Experiment gives bulk GaN (wurtzite, P63mc) a band gap of 3.42 eV (300 K). HSE06@PBE gives hexagonal gallium(III) nitride(101̄0) surface (d_slab = 11.2 Å) a theoretical band-gap energy of 2.63 eV.
GGA-PBEsol predicts that orthorhombic AsGa₃N₂(110) surface in Cmc2₁, #36 (d_slab = 10.3 Å) has a theoretical band-gap energy of 1.17 eV.
Experimentally, PtSe2 (1T, P-3m1) has an optical gap of 0.75 eV (few layers, 2 layers, 300 K, spectroscopic ellipsometry). LDA predicts that a sheet of 1T-PtSe2 in P-3m1 (2 layers) has a theoretical band-gap energy of 0.15 eV.
As measured, HfSe1.5S0.5 (alloy, P-3m1) has a band gap of 1.35 eV (300 K, optical absorption edge). PBE+D3(BJ) gives trigonal ordered HfSe₁.₅S₀.₅ in P3̄m1, #164 a theoretical band-gap energy of 0.34 eV.
When bulk NaSbO3 (ilmenite, R-3) is measured, the band gap is 3.6 eV. LDA gives ilmenite sodium metaantimonate(112̄0) surface in R3̄, #148 (d_slab = 10.7 Å) a theoretical band-gap energy of 2.06 eV.
GGA-PBEsol predicts that trigonal Co₂Rh(101̄0) surface in P3̄m1, #164 (d_slab = 9.0 Å) has a theoretical band-gap energy of 0.00 eV.
r²SCAN+D3(BJ) gives a sheet of MoSeTe in R3m (3 layers) a theoretical band-gap energy of 0.15 eV.
optB86b-vdW predicts that a (110) surface slab of AlPdZn (approximately 8 Å thick, with Ga on the outermost Zn sites) has a theoretical band-gap energy of 0.00 eV.
Measurements on bulk HfO2 (phase not stated) find a band gap of 5.68 eV (approximate value). HSE06@PBE gives rutile hafnium dioxide(001) surface in P4₂/mnm, #136 (d_slab = 9.6 Å) a theoretical band-gap energy of 5.57 eV.
As measured, Pd0.5Co0.5 (alloy) has a band gap of 0 eV (metallic, no gap). GGA-PBEsol predicts that CoPd in C2/m has a theoretical band-gap energy of 0.00 eV.
Measurements on bulk SiO2 (quartz, P3121) find a band gap of 9.0 eV (approximate). HSE06@PBE predicts that α-quartz silicon dioxide(0001) surface (d_slab = 18.4 Å) has a theoretical band-gap energy of 5.53 eV.
GGA-PBE predicts that hexagonal GaN₃Sr₃(0001) surface in P6₃/m, #176 (d_slab = 5.4 Å) has a theoretical band-gap energy of 0.89 eV.
GGA-PBE gives monoclinic La₈O₈SSe₂Te in C2/m, #12 a theoretical band-gap energy of 2.23 eV.
HSE06@PBE predicts that monoclinic ordered WS₁.₅Se₀.₅ in Pm, #6 has a theoretical band-gap energy of 1.35 eV.
As measured, Hf (phase not stated) has a band gap of 0 eV (a metal, no gap). GGA-PBEsol gives Hf in P6/mmm a theoretical band-gap energy of 0.00 eV.
HSE06@PBE gives orthorhombic Al₂AsGa₂P₃ in Pmm2, #25 a theoretical band-gap energy of 2.06 eV.